Calculations on scacchite (manganous chloride) [R-3m, no. 166] with r2SCAN+U+rVV10 fit to orders yield a spin-wave bandwidth from exchange constants fitted to magnetic orderings of 2 meV, a Weiss constant from a fit to ordered spin states of 9 K and a spin-wave velocity (total-energy mapping) of 0.2 km s⁻¹. Experimentally, MnCl2 (R-3m) has a Curie-Weiss temperature of -3.3 K (by magnetisation measurements).
Calculations on Ba5Ti3O11 [Imm2] with DFT (r2SCAN) yield a density of 6.02 g/cm³, an E_hull (compound itself excluded from the hull) of 58 meV atom⁻¹ and an atomisation energy per atom of 6.18 eV per atom.
Calculations on SrHF (strontium hydride fluoride) [P4/nmm, no. 129] with DFT (r2SCAN) yield a shear modulus G of 25 GPa and a tensile modulus of 64 GPa.
With r2SCAN+rVV10, we obtain for AsCl7 [R3m, no. 160] a magnetic moment of 0.00 μB/atom.
Calculations on LuRh3Tl2 [P-3m1, no. 164] with DFT (r2SCAN) yield a bulk modulus B of 148 GPa.
With DFT (PBE), we obtain for Ag3O4 (trisilver tetroxide) [Pm-3n, no. 223] a density of 6.60 g/cm³, an E_hull (compound itself excluded from the hull) of 139 meV atom⁻¹, an atomisation energy per atom of 2.81 eV per atom and a total DOS at the Fermi energy of 0.36 per eV per atom.
Calculations on Cs2NiO2 [I4/mmm, no. 139] with DFT (r2SCAN) yield a maximum local magnetic moment of 1.27 Bohr magnetons and a saturation magnetic polarisation Js of 0.00 T.
Calculations on K3Pd4F13 [I4/mmm] with DFT (r2SCAN) yield a density of 4.59 g/cm³, an E_hull (compound itself excluded from the hull) of 74 meV atom⁻¹ and an atomisation energy per atom of 3.45 eV per atom.
Calculations on KClO2 [Cmcm] with DFT (r2SCAN) yield a V/N of 17.9 Å^3/atom. Experiment gives it a volume of 18.07 Å³/atom (293 K, diffraction).
With r2SCAN+rVV10, we obtain for hexagonal antiperovskite NaBa3N a ΔHf of -0.41 eV per atom.
Calculations on LuBr3 (lutetium tribromide) [R-3, no. 148] with DD-r2SCANH with spin-orbit coupling yield an energy by which the lowest direct gap exceeds the band gap with the DD-r2SCANH functional of 0.30 eV.
Calculations on ordered Cs0.2Li0.8Cl [Amm2, no. 38] with DFT (PBE) yield a V/N of 24.2 Å^3/atom.